Cs3O4F (space group I4/mmm); HSE; computed energy band gap 0.00 eV
TiIrGe (space group P-6m2); GGA-PBEsol; computed energy band gap 0.00 eV; vs lab value: TiIrGe (Pnma): band gap 0 eV (a metal, no gap)
WC-type tantalum arsenide; LDA; computed energy band gap 0.00 eV
Ti4Cd3 (space group P6/mmm), on the lattice of Ti4In3; r²SCAN+D3(BJ); computed energy band gap 0.00 eV
PtN2O2 (space group R-3m), +4.5% biaxial strain in the (0001) plane, other dimensions held; HSE06+D3; computed energy band gap 2.71 eV
Ti3Nb2Zn (space group Cmmm); HSE; computed energy band gap 0.00 eV
zincblende gallium nitride, -2.4% biaxial strain in the (001) plane; HSE; computed energy band gap 3.09 eV; vs lab value: unstrained GaN (zincblende, F-43m): band gap 3.28 eV (0 K)
FeGa2Si (space group P63/mmc); HSE; computed energy band gap 0.00 eV
ordered In0.75Al0.25P (space group R3m), +2.25% shear strain between [11-20] and [0001]; LDA; computed energy band gap 0.87 eV; vs lab value: In0.75Al0.25P (alloy, P63mc): band gap 2.05 eV (nanostructure, 300 K, cathodoluminescence)
BaPtWO6 (space group P312); HSE; computed energy band gap 3.33 eV
ordered Mg0.5Zn0.5Te (space group P-4m2); DD-RSH-CAM; computed energy band gap 2.76 eV
Mg2Zn4S2TeSe3 (space group C2); GGA-PBEsol; computed energy band gap 1.43 eV
C15b Laves phase MgSnCu4; HISS; computed energy band gap 0.00 eV
K2TlInCl8 (space group I-4), at 2 GPa; AM05; computed energy band gap 2.69 eV
BiSbSe3 (space group Pmn21); M06; computed energy band gap 2.03 eV
CsKCdO2 (space group C2/m); HISS+SOC; computed energy band gap 2.74 eV